Within PBEsol, orthorhombic MgNi<sub>5</sub> in Cmmm is found to have a DOS near E<sub>F</sub> (about ±0.2 eV) of 1.299 states/eV per atom, a spin polarisation near the Fermi level of -61.86 %, a max. atomic spin moment m<sub>s</sub> of 0.421 μB, a magneto-crystalline anisotropy energy per atom (positive values indicate an easy axis) of -0.009 meV atom⁻¹, a magnetocrystalline anisotropy constant K (K > 0 for an easy axis) of -0.123 MJ/m³ and a μ<sub>orb</sub> of the most magnetic element of 0.032 μB.

Within PET-MAD-S 1.6+D3(BJ) (machine-learned potential), trigonal Mg<sub>2</sub>Hg<sub>4</sub>SSe<sub>5</sub> in P3m1 is found to have a ΔE<sub>f</sub> of -0.66 eV per atom.

trigonal Mo<sub>3</sub>Se<sub>4</sub>Te<sub>2</sub> in P3m1 (under 4 GPa) was studied in GW (G0W0 from r2SCAN), where its computed E<sub>g</sub> equals 0.97 eV.

Within PET-OMat-S (machine-learned potential), hexagonal NbCoSn in P-62m is found to have a bulk modulus K of 160 GPa.

tetragonal Ni<sub>4</sub>InSn<sub>2</sub>Sb in I4/mmm was studied in r²SCAN, where its DOS near E<sub>F</sub> (about ±0.2 eV) equals 0.619 states/eV per atom.

Within HSEsol, L12 NbCo<sub>3</sub> (+1.6% [001] uniaxial strain) is found to have a computed E<sub>g</sub> of 0.00 eV.

tetragonal In<sub>4</sub>AlP<sub>3</sub>Sb<sub>2</sub> in I-4m2 was studied in r²SCAN, where its ΔE<sub>f</sub> equals -0.29 eV per atom.

tetragonal Mg<sub>2</sub>AuGaSe<sub>4</sub> in I-42m was studied in PBEsol, where its ΔE<sub>f</sub> equals -0.75 eV per atom.

Within PBEsol, monoclinic ZnSiPBi in Cc is found to have a hole effective mass m<sub>h</sub>* harmonically averaged over directions of 0.117 m_0, a VRH shear modulus G of 35.02 GPa, a Young's modulus E in the Hill approximation of 88.94 GPa, a Hill-averaged Poisson ratio of 0.270 and a longitudinal acoustic velocity (polycrystalline average) of 4.354 km s⁻¹.

Within LDA, trigonal Pt<sub>5</sub>SSe<sub>4</sub>Te<sub>5</sub> in P3m1 (biaxially strained by +1% in the (0001) plane, cell otherwise fixed) is found to have a DOS near E<sub>F</sub> (about ±0.4 eV) of 0.377 states/eV per atom.

orthorhombic V<sub>2</sub>CrRh<sub>5</sub> in Amm2 (Amm2 ordered phase, 50% dissimilar pairs) was studied in PBEsol, where its DOS near E<sub>F</sub> (about ±0.4 eV) equals 0.996 states/eV per atom and its energy relative to the Amm2 ordering with 100% unlike pairs equals 26.14 meV atom⁻¹.

monoclinic Al<sub>2</sub>Ga<sub>3</sub>N<sub>3</sub>As<sub>2</sub> in C2 (under biaxial strain of +3% in the (001) plane) was studied in r²SCAN, where its CBM effective mass equals 0.13 m_0.

monoclinic Sn<sub>3</sub>Si<sub>3</sub>N<sub>8</sub> in C2 (+1% [001] uniaxial strain) was studied in HSE06, where its computed E<sub>g</sub> equals 2.80 eV.

monoclinic Ti<sub>4</sub>CoAl<sub>3</sub> in Cm (under biaxial strain of +1% in the (001) plane) was studied in PET-OMat-S (machine-learned potential), where its ΔE vs. the undeformed cell equals 1.404 meV atom⁻¹ and its avg. in-plane stress (+ = tension) equals 1.469 GPa.

Within r²SCAN, tetragonal strontium trisulfide in P-42<sub>1</sub>m is found to have a mean atomic volume of 22.6 Å^3/atom.

Within PET-OMAD-S (machine-learned potential), orthorhombic Sc<sub>4</sub>CSeS<sub>2</sub> in Cmme is found to have a mean atomic volume of 16.7 Å^3/atom.

hexagonal NaNbS<sub>2</sub> in P-6m2 was studied in HSE06, where its density equals 4.211 g/cm³, its mean nearest-neighbour distance equals 2.574 Å, its lattice parameter a equals 3.385 Å, its c equals 7.155 Å and its average of the 14 shortest interatomic distances from the Na site equals 3.170 Å.

Within r²SCAN, monoclinic Bi<sub>2</sub>PS<sub>2</sub> in C2/m is found to have a density of 6.680 g/cm³, a mean nearest-neighbour distance of 2.511 Å, a lattice parameter a of 10.73 Å, a b of 4.018 Å, a c of 12.79 Å and a β angle of the conventional unit cell of 112.3 °.

TiRuAl in Amm2 was studied in r²SCAN, where its lattice parameter a equals 7.998 Å, its b equals 5.223 Å, its c equals 8.818 Å, its density equals 6.345 g/cm³, its mean nearest-neighbour distance equals 2.583 Å and its shortest Ti nearest-neighbour distance equals 2.687 Å.

monoclinic InGa<sub>6</sub>P<sub>4</sub>Sb<sub>3</sub> in Cm was studied in r2SCANh, where its computed lowest direct bandgap equals 0.837 eV and its median optical excitation energy equals 4.360 eV.

Co3Pt2Pd5 in P4/mmm was studied in WC, where its DOS near E<sub>F</sub> (about ±0.2 eV) equals 1.048 states/eV per atom, its spin polarisation near the Fermi level equals -50.66 % and its max. atomic spin moment m<sub>s</sub> equals 2.047 μB.

Within SCAN, cubic TiVO<sub>3</sub> in Pm-3m (remark: not the ground state) is found to have a DOS near E<sub>F</sub> (about ±0.2 eV) of 0.641 states/eV per atom, a spin polarisation near the Fermi level of 99.94 % and a max. atomic spin moment m<sub>s</sub> of 2.738 μB.

Within optPBE-vdW, BaHfSb2O8 in P-3m1 is found to have a ΔE<sub>f</sub> of -2.23 eV per atom.

Within PBEsol, EuPtAs2 in Cmcm is found to have a mean atomic volume of 20.7 Å^3/atom.

In experiments on Rh (Fm-3m), the band gap is 0 eV (a metal, no gap). Within r2SCAN+rVV10, hcp Rh in P63/mmc is found to have a computed E<sub>g</sub> of 0.00 eV.

moganite (silica) (+3% [100] uniaxial strain) was studied in non-SCC DFTB (tight binding), where its ΔE vs. the undeformed cell equals 2.255 meV atom⁻¹ and its longitudinal stress in uniaxial tension (+) or compression (−) equals 2.033 GPa.

Experimentally, unstrained YbAsO4 (I41/amd) has a volume of 12.64 Å³/atom (293 K, diffraction). tetragonal ytterbium arsenate in I4<sub>1</sub>/amd (-1.5% [001] uniaxial strain) was studied in HSE06, where its mean atomic volume equals 12.5 Å^3/atom.

orthorhombic Pb<sub>2</sub>Mg<sub>6</sub>Se<sub>4</sub>Te<sub>3</sub>S in Fmm2 (under biaxial strain of -1% in the (001) plane) was studied in PBEsol, where its CBM effective mass equals 0.34 m_0.

Within rVV10, triclinic C<sub>6</sub>H<sub>16</sub>Al<sub>2</sub>Cl<sub>4</sub>N<sub>2</sub> in P-1 (-1% [010] uniaxial strain) is found to have a computed E<sub>g</sub> of 5.23 eV.

Within rev-vdW-DF2, alpha-tantalum hemicarbide in P-3m1 (remark: doubtful) is found to have an average Fermi velocity of 4.100 10⁵ m/s.

Within PBEsol, trigonal AgAuNiSn in P3m1 (under 10 GPa) is found to have a DOS near E<sub>F</sub> (about ±0.2 eV) of 0.385 states/eV per atom.

Within MACE-MPA-0 (machine-learned potential), cubic Mn<sub>4</sub>FeRu<sub>3</sub>Ni<sub>4</sub>In<sub>4</sub> in P-43m is found to have a bulk modulus K of 138 GPa.